DFT results

DFT-HSE06 run on Cs2UBr5F in Cm finished: magnitude of the largest U magnetic moment within atomic spheres = 1.60 μB
r2SCAN+rVV10 run on C6H10CuLi2O11 in P-1 finished: saturation magnetisation μ_0M_s = 0.043 T
DFT-r2SCAN run on Ba4Mg3Ag2 in C2/m finished: 46 component of the elastic stiffness tensor in Voigt notation = -2.5 GPa
DFT-r2SCAN run on Ti10Sn6B in P-31m finished: average Bader volume of Ti = 12.3 Å³, average Bader volume of Sn = 27.7 Å³, average Bader volume of B = 16.6 Å³
DFT-r2SCAN run on Y5Ge2Bi in I4/mcm finished: DOS at EF = 0.64 per eV per atom
DFT-r2SCAN run on Mg3Cu8Ag in P3m1 finished: imaginary part of the interband dielectric function at 0.5 eV = 108, imaginary part of the interband dielectric function at 0.75 eV = 45, imaginary part of the interband dielectric function at 1 eV = 25, imaginary part of the interband dielectric function at 1.25 eV = 18, imaginary part of the interband dielectric function at 1.5 eV = 11, imaginary part of the interband dielectric function at 2 eV = 7.9
DFT-r2SCAN run on Ba2Pt in P4_2/mnm finished: ρλ along the worst axis = 57.6 ×10⁻¹⁶ Ω m²
DFT-r2SCAN run on Zr5TiN6 in C2/m finished: real part of the dielectric function at 633 nm = -12, Im(ε) at 633 nm = 2.6
DFT-r2SCAN run on Mg2Co2Ga in Immm finished: Co 3d orbital occupancy per atom = 8.0, mean energy of the filled cobalt 3d states measured from the Fermi level = -1.86 eV, Ga 4s orbital occupancy per atom = 1.5, mean energy of the filled gallium 4s states measured from the Fermi level = -6.77 eV, Ga 4p orbital occupancy per atom = 3.0, mean energy of the filled gallium 4p states measured from the Fermi level = -3.31 eV
DFT-r2SCAN run on Mg4Ag2ZnGa2 in P-1 finished: bulk elastic modulus = 60 GPa
DFT-r2SCAN run on Sc2FeRu5Si2 in P4/mbm finished: mean net atomic charge of Sc from Bader analysis = 1.63 e, mean net atomic charge of Fe from Bader analysis = 0.46 e, mean net atomic charge of Ru from Bader analysis = -1.02 e, mean net atomic charge of Si from Bader analysis = 0.68 e
DFT-r2SCAN run on Ba2YTaO6 in C2/m finished: rate of change of the band gap with pressure = 19.9 meV/GPa, theoretical V(dE_g/dV) = -2.92 eV, theoretical direct band gap deformation potential ∂Eg,dir/∂ln V = -3.34 eV, modulus of hydrostatic compression = 147 GPa; vs measured: Ba2YTaO6 (Fm-3m): bulk modulus = 157 GPa (powder, synchrotron X-ray diffraction in a diamond anvil cell)
DFT-HSE06 run on PbO in Pnma finished: theoretical min. direct gap = 2.81 eV, theoretical band gap including spin-orbit coupling = 2.43 eV, theoretical direct gap Eg,dir with spin-orbit coupling included = 2.69 eV; vs measured: PbO (P4/nmm): smallest direct gap = 2.84 eV (300 K, optical absorption); PbO (α-PbO litharge, tetragonal, P4/nmm): band gap = 1.92 eV
DFT-r2SCAN run on UVSe3 in Pnma finished: 44 component of the elastic stiffness tensor in Voigt notation = 21.7 GPa, 55 component of the elastic stiffness tensor in Voigt notation = 53.3 GPa, 66 component of the elastic stiffness tensor in Voigt notation = 48.8 GPa
DFT-r2SCAN run on Ta4NiGa in P4/mcc finished: N(EF) with SOC = 0.49 per eV per atom
r2SCAN+rVV10 run on KCeZnTe3 in Cmcm finished: K 3p orbital occupancy per atom = 6.0, centre of gravity of the occupied K 3p states with respect to the top of the valence band = -14.45 eV, Ce 5d orbital occupancy per atom = 1.9, Ce 4f orbital occupancy per atom = 1.3, centre of gravity of the occupied Ce 4f states with respect to the top of the valence band = -0.19 eV, Zn 3d orbital occupancy per atom = 10
DFT-r2SCAN run on LaPdCuSn2 in P4/nmm finished: E_f = -0.7 eV/atom
DFT-r2SCAN run on Ca5YPt6 in Cmmm finished: unscreened free-electron (Drude) plasma energy = 4.44 eV, minimum unscreened plasma energy over polarizations = 4.34 eV, lowest plasmon energy ħω_pl = 10.67 eV, localized surface plasmon resonance quality factor −ε1/ε2 at 633 nm = 1.3, solar absorptivity of the opaque material = 32 %, visible light transmittance of a 10 nm film = 36 %
DFT-r2SCAN run on Li4Pt2AlGe in P-4m2 finished: real part of the dielectric function at 633 nm = -14, Im(ε) at 633 nm = 5.2
DFT-r2SCAN run on Y4CuAg2Al in R-3m finished: nearest-neighbour Y–Cu distance = 2.99 Å, nearest-neighbour Y–Ag distance = 3.04 Å, nearest-neighbour Y–Al distance = 3.15 Å
DFT-r2SCAN run on Sr3Cu3(PO4)4 in P2_1/c finished: volume = 13 Å³/atom
DFT-r2SCAN run on SrPrCuSe2S in Cmcm finished: hole effective mass along a = 0.83 m_0, hole effective mass along the c axis = 1.2 m_0, hole effective mass along [010] = 1.4 m_0
DFT-r2SCAN run on Heusler LiNi2Ge in Fm-3m finished: E_f = -0.3 eV/atom
r2SCAN+rVV10 run on Sr2MnGeSe5 in Cmc2_1 finished: bulk elastic modulus = 43 GPa